N₃NbTi₂ [I4/mmm] | PET-OMat-S (machine-learned potential) | single-crystal elastic constant C44 99.08 GPa
1T-hafnium diselenide | PBE+D3(BJ) | single-crystal elastic constant C44 14.31 GPa | Poisson's ratio (Hill) 0.205
magnesium silicon arsenide (MgSiAs₂) [P3m1] | PET-OMat-S (machine-learned potential) | single-crystal elastic constant C44 20.80 GPa | Poisson's ratio (Hill) 0.350 | isotropic aggregate V_P 4.554 km s⁻¹ | polycrystalline transverse sound velocity 2.186 km s⁻¹ | Debye temperature from elastic constants 251.3 K
boron nitride (BN) [P6̄m2] | r2SCAN+rVV10 | single-crystal elastic constant C44 7.21 GPa | Poisson's ratio (Hill) 0.219 [observed: BN (cubic, F-43m): Poisson's ratio = 0.15]
TaNb [Pm-3m] | GGA-PBEsol | single-crystal elastic constant C44 49.52 GPa | Poisson's ratio (Hill) 0.375 | isotropic aggregate V_P 4.535 km s⁻¹ | polycrystalline transverse sound velocity 2.030 km s⁻¹ | Debye temperature from elastic constants 262.2 K [observed: TaNb (alloy, Im-3m): Debye temperature = 260 K (calorimetric, low-temperature specific heat)]
CaF₄Sr [P4/mmm] | GGA-PBE | single-crystal elastic constant C44 25.60 GPa
AlO₃Sc [R32] | SevenNet-l3i5 (machine-learned potential) | single-crystal elastic constant C44 90.53 GPa | frequency of the highest optical mode at Γ in the computed cell 670.1 cm-1 | Poisson's ratio (Hill) 0.290 | isotropic aggregate V_P 9.162 km s⁻¹ | polycrystalline transverse sound velocity 4.984 km s⁻¹ | Debye temperature from elastic constants 759.8 K [observed: AlO3Sc (Pnma): transverse speed of sound = 4.86 km/s (polycrystal, bulk density 4.15 g/cm3); AlO3Sc (perovskite, Pnma): longitudinal speed of sound = 10.08 km/s (isotropic aggregate)]
AsCeGaNi₂ [I4mm] | MACE-MPA-0 (machine-learned potential) | single-crystal elastic constant C44 32.75 GPa